Computed values

- monoclinic Sn6SiGe3 (Pm): DFT (PBEsol) volume per atom 29 Å³/atom
- CdCu2 (I4/mmm), (110) surface, 4.4 Å film: DFT (PBE) workfunction 4.1 eV
- trigonal MoTiS2Se2 (P3m1), V_S^× center (next to 3 Ti), 24-atom cell, μi = μi(pure element): rev-vdW-DF2 ΔEf 2.1 eV
- Al7InGa2As4Sb6 (Pm): DFT (PBEsol) effective mass of electrons 0.06 mₑ
- RhNiAl2 (P4/mmm): revPBE density of electronic states g(E) within roughly 0.2 eV on either side of the Fermi level 0.442 states/eV per atom, average vF 4.447 10⁵ m/s
- hexagonal WHfN2 (P-6m2): DFT (PBEsol) elastic Debye temperature θD 559.5 K
- BaHCl (P4/nmm): PBE0@PBE calculated band gap 5.3 eV
- galena (PbS), (001) surface plane, 15.1 Å slab: HSE06@PBE calculated direct band gap 1.276 eV [experiment: bulk PbS (rocksalt, Fm-3m): smallest direct gap 0.41 eV (300 K, direct)]
- rock-salt SrSe: SevenNet-l3i5 (machine-learned potential) volume per atom 31 Å³/atom [experiment: volume 30.23 Å³/atom (diffraction)]
- hexagonal AgC (P63/mmc): SevenNet-0 (machine-learned potential) volume per atom 15 Å³/atom
- monoclinic NiFeB2 (P21/m), (010) surface plane, 7.5 Å slab: DFT (PBE) (remark: doubtful) γ_surf 2.9 J m⁻²
- trigonal Hg3SeTe2 (P3m1), (11-20) surface plane, 9.0 Å slab: DFT (PBEsol) mean nearest-neighbor separation 2.689 Å, film thickness measured between the outermost atomic centers 7.519 Å, shortest nearest-neighbor distance 2.601 Å
- AgPdAl2 (Fm-3m), Si substituting for Al, 6.25% Si: revPBE density of electronic states g(E) within roughly 0.4 eV on either side of the Fermi level 0.234 states/eV per atom
- hexagonal MoNbSe4 (P-6m2), Mo_Nb^× center, 24-atom cell, μi = μi(pure element): DFT (LDA) (remark: doubtful: it includes the strain energy of another functional's geometry) ΔEf 0.6 eV
- orthorhombic Cs2SiAs2 (Ibam): DFT (r2SCAN) calculated max. energy gap near EF 1.445 eV, calculated energy gap between occupied and unoccupied states 1.445 eV
- trigonal Ga3LiNa2S3Se3 (P31m): DFT (PBE) effective mass of electrons 0.45 mₑ
- zinc-blende SnC, (110) surface plane, H-terminated 5.3 Å slab: DFT (LDA) valence band maximum below the vacuum level 4.8 eV
- monoclinic Nb2Ta2PN3 (C2): PET-MAD-S 1.6 (machine-learned potential) transverse wave speed cT in a polycrystalline solid 4.039 km s⁻¹, elastic Debye temperature θD 579.6 K
- triclinic SnGeSi2O8 (P1): PW91 (remark: doubtful) hole conductivity effective mass (directional harmonic mean) 2.091 mₑ
- InS (Pnnm): DFT (PBE) a-axis lattice constant 4.884 Å, unit-cell edge length b 10.68 Å, c lattice constant 3.997 Å, crystallographic density Dx 4.679 g cm⁻³, mean nearest-neighbor separation 2.544 Å, shortest nearest-neighbor distance 2.544 Å [experiment: a = 4.451, b = 10.65, c = 3.946 Å (orthorhombic, single crystal, 275 K, single-crystal X-ray diffraction, on the paper's own axes), density 5.18 g/cm³]
- trigonal Ga3InSe3S (P3m1): PBE+D3(BJ) a-axis lattice constant 3.796 Å, c lattice constant 15.93 Å
- orthorhombic SnSiO4 (Cmmm), (010) surface plane, 13.0 Å slab: DFT (PBE) calculated direct band gap 1.410 eV
- ferroelectric NbLiO3, (11-20) surface plane, 5.1 Å slab: PBE0@PBE electron affinity 1.7 eV [experiment: NbLiO3 (R3c): electron affinity 1.5 eV]
- monoclinic Pb3S2Se (C2/m), (100) surface plane, 19.3 Å slab: DFT (PBE) calculated direct band gap 0.495 eV
- cubic In4Se3S (Pm-3m): DFT (r2SCAN) crystallographic density Dx 6.149 g cm⁻³, mean nearest-neighbor separation 2.908 Å, a-axis lattice constant 5.815 Å, mean Se–neighbor distance (6 nearest neighbors) 2.908 Å, mean S–neighbor distance (6 nearest neighbors) 2.908 Å
- trigonal Au3Ga2Ba (P-3m1): DFT (PBE) density of electronic states g(E) within roughly 0.4 eV on either side of the Fermi level 0.415 states/eV per atom
- NaCl-type GdS, (110) surface plane, 9.8 Å slab: DFT (PBEsol) (remark: not the ground state) mean nearest-neighbor separation 2.720 Å, film thickness measured between the outermost atomic centers 7.897 Å, shortest nearest-neighbor distance 2.658 Å
- monoclinic TiHf2N3 (C2/m), (100) surface plane, 19.9 Å slab: PET-OMAD-S (machine-learned potential) γ_surf 1.6 J m⁻²
- 6R-CaSi2 (R-3m), Al_Si center (site 1 of 2), 1-in-16 replacement: DFT (r2SCAN) ΔE_sub 0.3 eV
- orthorhombic SnNaP (Cmc21), S_P center, +1% biaxial strain in the (10-10) plane (indexed on the ordered cell), 1 in 8: SCAN (remark: doubtful: the moment doesn't fit the electron count, so bands are partly filled on this k-mesh) calculated max. energy gap near EF 0.411 eV, calculated energy gap between occupied and unoccupied states 0.000 eV [experiment: undoped SnNaP (P63mc): band gap 0.95 eV (powder, diffuse reflectance)]
- Ge4H, sheet, with Br for the outermost H: SCAN calculated band gap 0.4 eV
- hexagonal YLa3 (P63/mmc), (0001) surface plane, 9.0 Å slab: PET-OMAD-S (machine-learned potential) γ_surf 0.5 J m⁻²